Computed values

Compound & Space group & Case & Functional & Remark & Result & expt. \\
\hline
Mg2Pb & Fm-3m & - & r2SCAN & - & average volume per atom 26.9 Å³/atom & volume 26.62 Å³/atom (diffraction) \\
MgCo2O4 (magnesium cobaltite) & Pmmn, orthorhombic & - & r2SCAN & doubtful & direction-averaged hole mass mh (harmonic mean) 3.487 m0 & - \\
InTiAs2 & P3m1, trigonal & - & PET-OMat-S (machine-learned potential) & without LO-TO splitting & top zone-centre optical mode 271 cm^-1 & - \\
AuBO2 & R-3m & - & PBE & doubtful & average DOS within approximately ±0.2 eV of the Fermi level 0.305 states/eV per atom & - \\
Pt3Cu & Pmmm & +1.2% uniaxial strain along [001] & PBE & - & average volume per atom 14.8 Å³/atom & - \\
AlGaNAs & Pmm2, orthorhombic & - & PBE+D3(BJ) & - & average volume per atom 16.2 Å³/atom & - \\
I2O5 (iodine pentoxide) & P21/c, monoclinic & +3% biaxial strain parallel to (010) & MACE-MPA-0 (machine-learned potential) & - & average volume per atom 17.6 Å³/atom & - \\
Cu (copper) & - & - & WC & doubtful & longitudinal sound speed in the polycrystalline material 5.242 km s⁻¹; polycrystalline transverse sound velocity 2.537 km s⁻¹; elastic-constant Debye temperature TD 378.2 K & longitudinal speed of sound 4760 m/s (fcc), transverse speed of sound 2.26 km/s (293 K, isotropic solid), Debye temperature 343 K (low-temperature value) \\
C15 ZrV2 & - & - & r2SCAN & - & average DOS within approximately ±0.2 eV of the Fermi level 2.070 states/eV per atom & - \\
Cd2TiMnO6 & P4/mmm, tetragonal & - & PBE & - & magnetic moment 0.30 μ_B/atom & - \\
Ru3Pd2Ge2Si3 & Cmmm, orthorhombic & - & r2SCAN & - & heat of formation -0.27 eV/atom & - \\
NbVO5 & Cm, monoclinic & under 16 GPa & PBEsol & - & a 12.02 Å; lattice constant b 3.606 Å; lattice parameter c 3.817 Å; theoretical density 4.494 g cm⁻³; average nearest-neighbor distance ⟨dNN⟩ 1.751 Å; shortest O–neighbor distance in the first coordination shell 1.606 Å & - \\
TaVSe5 & I4mm, tetragonal & - & PBE & - & average volume per atom 37.9 Å³/atom & - \\
CdHgSSe & P3m1 & +2% biaxial strain in the (0001) plane & PBEsol & - & computed E_gap 0.00 eV & - \\
YAg2 & I4/mmm, tetragonal & - & MS2 & doubtful: it includes the strain energy of another functional's geometry & heat of formation -0.33 eV/atom & formation enthalpy -79.8 kJ/mol, or -0.2757 eV/atom (high-temperature direct synthesis calorimetry) \\
W4Ag3 & Fmm2, orthorhombic & - & RPBE & doubtful: it includes the strain energy of another functional's geometry & heat of formation 0.43 eV/atom & - \\
Ti3TaNb2C6 & P2/m, monoclinic & +1.5% [100]/[001] shear strain & r2SCAN & - & average nearest-neighbor distance ⟨dNN⟩ 2.183 Å; shortest Ti–neighbor distance in the first coordination shell 2.177 Å; distance from titanium to the furthest atom in its first coordination sphere 2.236 Å & - \\
FeAg & Cmmm, orthorhombic & - & PBE & - & average DOS within approximately ±0.2 eV of the Fermi level 0.809 states/eV per atom; average band velocity magnitude at EF 3.914 10⁵ m/s; highest spin magnetic moment among all atomic sites 2.800 μB & - \\
YAl5N6 & P-3m1, trigonal & - & PET-OMAD-S (machine-learned potential) & - & average volume per atom 9.3 Å³/atom & - \\
InSc2BN4 & Cm, monoclinic & -1.5% biaxial strain parallel to (010) & r2SCAN & - & effective mass of electrons 0.22 m0 & - \\
SnSi2Ge3 & I-4m2, tetragonal & - & LDA & - & lowest q = 0 optical phonon frequency ν_opt (minus sign if imaginary) 59.74 cm^-1 & - \\
rock salt lanthanum phosphide & Fm-3m, cubic & - & PW91 & - & G_VRH 45.06 GPa; Young's modulus E in the Hill approximation 111.8 GPa; C11 162.7 GPa; C12 26.43 GPa; C44 33.96 GPa; Poisson's ratio (Hill) 0.241 & - \\
SrBaRhO4 & I4mm, tetragonal & - & PBEsol & - & heat of formation -2.04 eV/atom & - \\
La2RuAlO6 & I4/m & +1% biaxial strain in the (001) plane & PBEsol & - & a 5.471 Å; lattice parameter c 7.755 Å; theoretical density 7.179 g cm⁻³; average nearest-neighbor distance ⟨dNN⟩ 2.020 Å; shortest Al–neighbor distance in the first coordination shell 1.873 Å; distance from aluminum to the furthest atom in its first coordination sphere 1.905 Å & - \\
delta-TaN & Fm-3m & - & PET-OMat-S (machine-learned potential) & without LO-TO splitting & top zone-centre optical mode 392 cm^-1 & - \\
Cs4PbCTe & R3m, rhombohedral & - & WC & - & heat of formation -0.07 eV/atom & - \\
TiRuO4 & P-421m & +0.5% biaxial strain in the (100) plane & r2SCAN & - & average DOS within approximately ±0.4 eV of the Fermi level 0.486 states/eV per atom; energy relative to the unstrained structure 0.316 meV per atom; average of the two in-plane principal stresses (tension taken as positive) 1.149 GPa & - \\
MnFeCoNi9 & Amm2 & - & r2SCAN & - & computed E_gap 0.00 eV & - \\
In2AlAs2Sb & Imm2, orthorhombic & - & r2SCAN+rVV10 & - & effective mass of electrons 0.05 m0 & - \\
TiTaNbC3 & I4mm, tetragonal & +1.6% (001) biaxial strain, out-of-plane dimension fixed & LDA & - & average DOS within approximately ±0.2 eV of the Fermi level 0.332 states/eV per atom; energy relative to the unstrained structure 13.15 meV per atom; average of the two in-plane principal stresses (tension taken as positive) 12.22 GPa & - \\
ilmenite-type zinc metastannate & R-3, rhombohedral & - & HSE06 & - & computed direct band gap 3.364 eV & optical gap 3.7 eV (at an unstated temperature, by optical absorption) \\
rock-salt TaC & Fm-3m & - & PBEsol & - & average DOS within approximately ±0.2 eV of the Fermi level 0.312 states/eV per atom; average band velocity magnitude at EF 9.634 10⁵ m/s; G_VRH 229.1 GPa; Young's modulus E in the Hill approximation 563.0 GPa; C11 775.4 GPa; C12 131.6 GPa & shear modulus 220 GPa (B1, 300 K), Young's modulus 560 GPa, C11 595 GPa (B1, single crystal, ultrasonics), C12 150 GPa (B1, single crystal, neutron data) \\